DFT results

r2SCAN predicts that SrMg2SnGe (I4mm) (remark: doubtful: the average over energy may be far from the value at the Fermi level itself, and can even change the other way) has a D(E) averaged from about 0.4 eV below to about 0.4 eV above E_F of 0.306 states/eV per atom.
HSE06 predicts that tetragonal Cu4 Sc3 (I4/mmm) has a theoretical bandgap of 0.0 eV.
r2SCAN+SOC gives trigonal Cr1 Na1 Se2 (P3̄m1) (at 1.5 GPa) a magnetic moment per atom of 0.8 Bohr magnetons per atom. In the lab, Cr1 Na1 Se2 (R-3m) at ambient pressure shows a saturation moment per atom of 0.75 μB (single crystal, in a saturating field, 2 K, SQUID magnetometry).
r2SCAN+D3(BJ) gives orthorhombic I1 O1 Sc1 (Pmmn) an electron band mass of 1.38 mₑ.
r2SCAN predicts that tetragonal C4 Ga1 Hg1 N4 S4 (I4̄) has an atomic volume of 21 A^3/atom.
PBEsol+DMFT gives monoclinic Mn2 Nb1 Te6 (C2/m) (+0.8% isotropic strain within the (010) plane) a largest lasting magnetic moment of any d shell in the paramagnetic regime of 2.860 μ_B and a largest instantaneous d-shell moment m_inst of 3.170 μ_B.
r2SCAN gives hexagonal B2 Ir3 Pu1 (P6/mmm) a formation enthalpy of -0.7 eV/atom.
HSE06 gives orthorhombic Ca1 Mg2 Ru1 (Cmcm) a D(E) averaged from about 0.2 eV below to about 0.2 eV above E_F of 0.379 states/eV per atom.